Computed values

Q: What does PBEsol+D3 give for In3Al3P2As4 (Cm, monoclinic)?
A: The me* is 0.08 m₀.

Q: What does DFT-PBE give for PbZnS2 (R-3m, rhombohedral)?
A: The E_form is -0.5 eV/atom.

Q: What does DFT-PBE give for TiSiC2 (P3m1, trigonal)?
A: The volume is 12 Å³ per atom.

Task: estimate the DFT-PBE result for PbCdGeS4 (I-4, tetragonal) (+1.2% biaxial strain parallel to (001)).
Answer: E_strain 0.699 meV/atom and average in-plane stress (σxx + σyy)/2 (tensile > 0) 0.322 GPa

Task: estimate the DFT (LDA) result for TaW2ReS8 (P2/m, monoclinic) (remark: doubtful: it includes the strain energy of another functional's geometry).
Answer: E_form -0.8 eV/atom

Q: What does DFT-PBEsol give for Ti2GaAl (P4/mmm, tetragonal) (+1.5% biaxial strain parallel to (001))?
A: The volume is 16 Å³ per atom.

Task: estimate the DFT-PBE result for GeSi2O6 (C222, orthorhombic) (uniaxial [010] strain of +0.5%).
Answer: volume 15 Å³ per atom

Task: estimate the DFT-PBE result for CrAu4 (I4/m, tetragonal) (AFM stacking of FM (001) layers).
Answer: average DOS within approximately ±0.4 eV of the Fermi level 0.392 states/eV per atom, largest atomic spin magnetic moment 3.561 Bohr magnetons and ΔE vs. ferromagnetic start -102.0 meV per Cr atom
In the lab, CrAu4 (Au4X structure, I4/m) shows an ordered moment of 3.2 μB (for Cr, literature magnetic measurement).